First-principles data

Al3HfC2N2 (C2/m, no. 12); r2SCAN meta-GGA; calculated band gap: 0.00 eV
Au3ZrS4 (P-43m, no. 215); HSE06 hybrid DFT; calculated band gap: 0.00 eV
TaNbGe (I4/mmm, no. 139); HSE12s; calculated band gap: 0.00 eV
ordered Zr0.75Ti0.25S2 (R-3m, no. 166), at 4 GPa; HSE06+D3; calculated band gap: 0.77 eV
Mo2NbSi3C6 (P3m1, no. 156); HSE06 hybrid DFT; calculated band gap: 0.00 eV
CuSbTe (Pmn21, no. 31); r²SCAN-L; calculated band gap: 0.00 eV
KAlSe2 (I-42d), at 2 GPa; DFT-LDA; calculated band gap: 2.56 eV
Cd2MgO3 (P3m1, no. 156); HISS; calculated band gap: 1.81 eV
Lu6Se5 (C2/m), -1.6% biaxial strain in the (001) plane; HSE06 hybrid DFT; calculated band gap: 0.00 eV
BiSn2Ag6Pd3 (P3m1, no. 156); HSE06 hybrid DFT; calculated band gap: 0.00 eV
BiInNa2I6 (R3, no. 146), (0001) in-plane biaxial strain of +0.5%; GGA-PBEsol; calculated band gap: 1.36 eV
WAg4O5 (I4/m, no. 87), (001) in-plane biaxial strain of -2%; HSE06 hybrid DFT; calculated band gap: 0.64 eV
α-nitrogen (Pa-3, no. 205), at 8 GPa; r²SCAN+D3(BJ); calculated band gap: 6.57 eV; vs experimental value: N2 (Pa-3): optical gap 8.5 eV (film, 6 K, VUV absorption)
InGa3P4 (P3m1); HSE06 hybrid DFT; calculated band gap: 1.76 eV
Y2Sr2O2S3 (C2/m, no. 12); GGA-PBEsol; calculated band gap: 2.13 eV
Bi2Sr5OTe (P4/mmm, no. 123), at 4.5 GPa; HSE06 hybrid DFT; calculated band gap: 1.22 eV
CdPbSe2 (Pmmn, no. 59); LDA (VWN); calculated band gap: 0.27 eV
dicobalt nitride (P42/mnm, no. 136); v2-sregTM; calculated band gap: 0.00 eV
TaW3SSe7 (P3m1), -1.5% uniaxial strain along [11-20]; SCAN+rVV10; calculated band gap: 0.00 eV
AlLaO (P4/nmm, no. 129), +2% biaxial strain parallel to (001), zero out-of-plane strain; OFR2; calculated band gap: 0.00 eV
NpAsTe (P4/nmm), +1% uniaxial strain along [001]; BEEF-vdW; calculated band gap: 0.00 eV
Rb2CuTlF6 (Fm-3m); PBEsol+DMFT; calculated band gap: 0.00 eV
PdMnFe2 (Fm-3m, no. 225), at 5 GPa; HSE06 hybrid DFT; calculated band gap: 0.00 eV
ScCl3 (Pmmn); HSE06+D3; calculated band gap: 4.34 eV
CuGa2PS2 (I-4m2), +1.5% uniaxial strain along [001]; TM; calculated band gap: 0.63 eV
GaAl4N5 (I-4), +1% uniaxial strain along [110]; DD-r²SCANH; calculated band gap: 5.33 eV
BiInCs2I6 (R3, no. 146); HSE06 hybrid DFT; calculated band gap: 1.31 eV
Pt2Zr2Se7Te (P3m1, no. 156), +3.6% shear, axes [1-100] and [11-20]; r²SCAN+D3(BJ); calculated band gap: 0.00 eV
Ga2Au2Sr (Fddd, no. 70); LAK; calculated band gap: 0.00 eV
AlGaPSb (P3m1, no. 156); r²SCAN+D3(BJ); calculated band gap: 0.00 eV
Al2GaInO6 (Cm, no. 8); WC; calculated band gap: 2.32 eV
CuRbGe2 (P42/mmc, no. 131); WC; calculated band gap: 0.62 eV